{"formula": "trigonal Mg(OH)F (magnesium hydroxide fluoride)", "sg": "P-3m1", "case": "(0001) slab, against: CdTe", "xc": "band alignment (HSE06, as a correction to r2SCAN+rVV10)", "HSE06 conduction band offset relative to CdTe for the most stable surface [eV]": 1.64, "HSE06 hole injection barrier from CdTe at the lowest-energy surface [eV]": 3.93, "HSE06 min(CBO, VBO) vs. CdTe [eV]": 1.64}
{"formula": "BaLaPt2Si6", "sg": "Amm2", "xc": "r2SCAN meta-GGA", "bulk modulus B [GPa]": 111}
{"formula": "monoclinic WYYbLiO6", "sg": "P21", "xc": "HSE06 hybrid DFT", "calculated VBM–CBM gap [eV]": 1.31}
{"formula": "trigonal Hf12CsN15", "sg": "P-31m", "xc": "r2SCAN meta-GGA", "net spin moment [μ_B/atom]": 0.00}
{"formula": "Ti5SiSb3", "sg": "Cmcm", "xc": "r2SCAN meta-GGA", "mass density [g cm⁻³]": 6.43, "E_compound − E_competing phases [meV per atom]": 156, "E_coh per atom [eV atom⁻¹]": 4.47, "Fermi-level density of states [per eV per atom]": 0.71}
{"formula": "CsCa8Ga9Ta2Si6TeO42", "sg": "P1", "xc": "r2SCANh", "ΔEf [eV atom⁻¹]": -2.74}
{"formula": "monoclinic AlMn2BiPbO8", "sg": "C2/m", "xc": "r2SCAN+U+rVV10", "ΔEf [eV atom⁻¹]": -1.97}
{"formula": "Ta2WC3", "sg": "Pnma", "xc": "r2SCAN meta-GGA", "calculated VBM–CBM gap [eV]": 0.00}
{"formula": "orthorhombic Sn29Ni16La12Sr4Sb3 (001)", "sg": "Cmm2", "case": "slab: large", "xc": "learned potential, on a structure that it relaxed and DFT didn't", "hydrogen adsorption energy predicted by a machine-learning interatomic potential on a structure optimised by the potential rather than by DFT [eV]": -0.07, "CO adsorption energy E_ads by machine-learned force field (MLFF-optimised geometry, not re-optimised with DFT) [eV]": -0.33, "E_ads(H) − E_ads(CO) (ML potential energies and geometry, not DFT-relaxed) [eV]": 0.27}
{"formula": "orthorhombic Be6Ni5 (013)", "sg": "Immm", "case": "without spin polarization", "xc": "r2SCAN meta-GGA", "surface energy γ [J m⁻²]": 2.52}
{"formula": "NaHg2GaSe4", "sg": "I-4", "xc": "the study of doping limits (r2SCAN, against HSE06's band edges)", "E_pin(p-type) − E_VBM [eV]": 0.91, "n-type Fermi-level pinning position below the conduction band edge [eV]": -0.26}
{"formula": "BaPdSe", "sg": "I4/mmm", "xc": "r2SCAN meta-GGA", "mean atomic volume [Å³/atom]": 31.9}
{"formula": "Ruddlesden-Popper Ba2PbO4", "sg": "I4/mmm", "experimental value": "volume 17.53 Å³/atom (diffraction)", "xc": "r2SCAN+rVV10", "mean atomic volume [Å³/atom]": 17.6}
{"formula": "Fe2CoGa", "sg": "F-43m", "experimental value": "Fe2CoGa (L2_1, Fm-3m): saturation moment per atom 1.27 μB", "xc": "r2SCAN meta-GGA", "highest magnetic moment on any atom [μB]": 2.79, "magnetic polarization J [T]": 1.59, "unsigned degree of spin polarisation at EF [%]": 51, "FM stabilisation energy against the most favourable competing order [meV per magnetic atom]": 104}
{"formula": "orthorhombic TbCeSe3", "sg": "Fddd", "xc": "HSE06 hybrid DFT", "remark": "4f levels left out", "calculated minimum direct energy gap [eV]": 2.44, "calculated band gap with SOC [eV]": 2.33}
{"formula": "CeZr6Sn16TcO48", "sg": "P3", "xc": "r2SCAN meta-GGA", "ΔEf [eV atom⁻¹]": -2.30}
{"formula": "orthorhombic Ag3PTe4", "sg": "Pmn21", "xc": "HSE06 hybrid DFT", "Nv*K* for holes (HSE06)": 1.0, "minimum effective mass of holes over all directions at the HSE06 level [mₑ]": 0.14, "HSE06 hole effective mass along the heaviest direction [mₑ]": 0.75, "min[E_VB1(k) − E_VB2(k)] for the top two valence bands near the VBM (HSE06) [eV]": 0.19, "assured Nv*K* for holes (HSE06)": 1.0, "assured HSE06 hole DOS effective mass [mₑ]": 0.29}
{"formula": "trigonal CuPt4", "sg": "P-3m1", "xc": "r2SCAN meta-GGA", "mean atomic volume [Å³/atom]": 14.7}
{"formula": "Ge2P2Se6", "sg": "P21/c", "xc": "r2SCAN+D4", "net spin moment [μ_B/atom]": 0.00}
{"formula": "Fe10BeZn", "sg": "P4/mmm", "case": "(001) surface, slab: large", "xc": "RPBE", "RPBE ΔE_ads(*H) [eV]": -0.25, "RPBE ΔE_ads(*N) [eV]": -1.16, "hydrogen adsorption energy minus nitrogen adsorption energy calculated with the RPBE functional [eV]": 0.90}
{"formula": "trigonal Al2TeO6", "sg": "P-31m", "xc": "r2SCAN meta-GGA", "optical dielectric constant calculated with r2SCAN": 3.74}
{"formula": "rhombohedral Ti16GdNaGe14O48", "sg": "R3", "xc": "r2SCAN+U+rVV10", "ΔEf [eV atom⁻¹]": -2.54}
{"formula": "Mg9W4Mo4(OH)2N16", "sg": "P-3m1", "xc": "r2SCAN+rVV10", "mass density [g cm⁻³]": 7.70, "E_compound − E_competing phases [meV per atom]": 35, "E_coh per atom [eV atom⁻¹]": 5.58}
{"formula": "Fe6Sn2N", "sg": "I4/mmm", "xc": "r2SCAN meta-GGA", "net spin moment [μ_B/atom]": 0.00}
{"formula": "rhombohedral Al4Hg", "sg": "R-3m", "xc": "r2SCAN meta-GGA", "ΔEf [eV atom⁻¹]": 0.09}
{"formula": "Na2BiInTe4", "sg": "R-3m", "xc": "the study of doping limits (r2SCAN+rVV10, against HSE06's band edges)", "E_pin(p-type) − E_VBM [eV]": 0.45, "n-type Fermi-level pinning position below the conduction band edge [eV]": -0.25}
{"formula": "PdSbO4", "sg": "Cmmm", "case": "double counting: following, kelvin: 600", "xc": "r2SCAN+DMFT at 600 K", "magnetic-ion contribution to the states at the poorer edge of the DMFT gap (0 if there is no gap or a wide band sets it) [%]": 0.00}
{"formula": "orthorhombic tritantalum pentanitride", "xc": "TASK", "calculated min. direct gap minus Eg (TASK mGGA) [eV]": 0.23}
{"formula": "rhombohedral AgHoO2", "sg": "R-3m", "xc": "r2SCAN meta-GGA", "remark": "no self-trapped carrier was found", "self-trapping energy for holes [eV]": 0.00}
{"formula": "tetragonal Zr2HfS (201)", "sg": "P42/n", "xc": "r2SCAN meta-GGA", "surface energy γ [J m⁻²]": 1.58}
{"formula": "rhombohedral TcMo3V4", "sg": "R-3m", "xc": "r2SCAN meta-GGA", "mass density [g cm⁻³]": 8.67, "E_compound − E_competing phases [meV per atom]": 10, "E_coh per atom [eV atom⁻¹]": 5.45, "Fermi-level density of states [per eV per atom]": 0.55}
{"formula": "cubic YAlO3 (yttrium monoaluminate)", "sg": "Ia-3", "xc": "HSE06 hybrid DFT", "calculated minimum direct energy gap [eV]": 6.17}